First-principles data

At the PBE+D3 level, Heusler Ni2VSn in Fm-3m (remark: in its own antiferromagnetic order) shows a magnetic moment per atom of 0.00 μ_B/atom.
At the rev-vdW-DF2 level, tetragonal zirconium silicate in I4_1/amd shows an elastic constant C33 of 452 GPa, an elastic constant C44 of 104 GPa and an elastic constant C66 of 46.0 GPa. Measurements on it find a C33 of 489.6 GPa (zircon), a C44 of 113.1 GPa (single crystal, 295 K, adiabatic) and a C66 of 48.5 GPa (zircon, single crystal, set iii of three).
At the G0W0 from HSE06 level, rhombohedral chromium(III) oxide in R-3c (structure optimized with r2SCAN+U) shows a calculated bandgap energy of 4.89 eV. Measurements on it find a band gap of 3.4 eV.
According to MS2, SrIn2As2 in P63/mmc has a formation energy from the elements of -0.61 eV per atom.
At the HSEsol level, thiospinel iron chromium sulfide shows a characteristic Debye temperature Θ of 415 K. Experiment gives it a Debye temperature of 250 K (cubic spinel, Moessbauer Debye temperature, Moessbauer spectroscopy).
At the DFT (LDA) level, uvarovite (Cr2Ca3Si3O12) shows a m_spin(Cr) of 2.31 Bohr magnetons.
According to HSEsol, pyrochlore Ta2Sn2O7 has an a of 10.549 Å. Experimentally, it has a = 10.48 Å (pyrochlore).
At the r2SCAN0 level, Nb2AlC MAX phase in P63/mmc shows an isotropic shear modulus of 112 GPa, an isotropic Young's modulus of 281 GPa, a Poisson's ratio (polycrystalline average) of 0.255, an elastic constant C11 of 308 GPa, an elastic constant C12 of 135 GPa and an elastic constant C13 of 126 GPa. When it is measured, the shear modulus is 117 GPa (polycrystal, ultrasonic speeds of sound), the Young's modulus is 286 GPa (polycrystal, ultrasonic speeds of sound) and the Poisson's ratio is 0.21 (polycrystal, ultrasonic speeds of sound).
According to DFT-r2SCAN, XA-type CoFe2Si has a magnetic moment per atom of 1.31 μ_B/atom. Measurements on CoFe2Si (F-43m) find a saturation moment per atom of 1.248 μB (inverse Heusler Xa (Hg2CuTi type)).
According to OFR2, PrFe4P12 in Im-3 has an isotropic shear modulus of 124 GPa, an isotropic Young's modulus of 297 GPa, a Poisson's ratio (polycrystalline average) of 0.196, an elastic constant C11 of 340 GPa, an elastic constant C12 of 74.6 GPa and an elastic constant C13 of 74.6 GPa.
According to optB86b-vdW, skutterudite Ru4CeP12 has a magnetic moment per atom of 0.00 μ_B/atom.
At the PBE+D3 level, orthorhombic strontium hafnate in Pnma shows a formation energy from the elements of -3.43 eV per atom. In experiments on SrHfO3 (Pnma), the formation enthalpy is -1784 kJ/mol (298 K, Kubaschewski's thermochemical tables).
According to DFT-PBEsol, tetragonal cesium superoxide has a m_spin(O) of 0.31 Bohr magnetons.
At the DFT-r2SCAN level, monoclinic InKSe2 in C2/c shows an a of 11.546 Å, a b of 11.551 Å, a c of 15.736 Å and a beta of 100.53 °.
According to QSGW, monoclinic In2Li2GeS6 in Cc (r2SCAN-optimized structure) has a calculated Eg^dir of 4.31 eV. In experiments on In2Li2GeS6 (Cc), the band gap is 3.45 eV (powder).
At the PBE0 level, rock-salt calcium sulfide shows a formation energy from the elements of -2.35 eV per atom. Experiment gives it a formation enthalpy of -482 kJ/mol (cubic).
At the PET-OMATPES (a learned potential that was trained on r2SCAN), at its own relaxed structure and not DFT's level, cubic cadmium oxide in Fm-3m shows a formation energy from the elements of -1.23 eV per atom. Measurements on it find a formation enthalpy of -258.2 kJ/mol (fcc, 298 K).
At the PBE+U level, monoclinic silver orthovanadate shows a volume of 15.4 A^3/atom. As measured, Ag3VO4 (C2/c) has a volume of 14.58 Å³/atom (100 K, diffraction).
At the AM05 level, rock-salt SrSe in Fm-3m shows a TO phonon frequency at Γ of 131 cm-1. Experiment gives it a zone-centre TO phonon of 141 cm⁻¹.
According to DFT-r2SCAN, malayaite (SnCaSiO5) has a total (electronic + ionic) dielectric constant of 18.3. When it is measured, the static permittivity is 11.4 (polycrystal, microwave dielectric measurement).
According to DFT-PBE, perovskite potassium copper fluoride in I4/mcm (remark: without LO-TO splitting) has a highest-frequency Γ mode without LO–TO splitting of 459 cm-1.
At the PBE0 level, alpha-Ta2C in P-3m1 shows an a of 3.108 Å and a c of 4.924 Å. Experimentally, it has a = 3.103, c = 4.938 Å (β, hexagonal).
At the DFT-HSE06 level, erlichmanite (osmium disulfide) shows an a of 5.604 Å. When it is measured, a = 5.62 Å (pyrite type).
At the DFT-PBEsol level, tetragonal neodymium vanadate in I4_1/amd (remark: the highest of several in any direction) shows an ωLO(Γ) of 940 cm-1.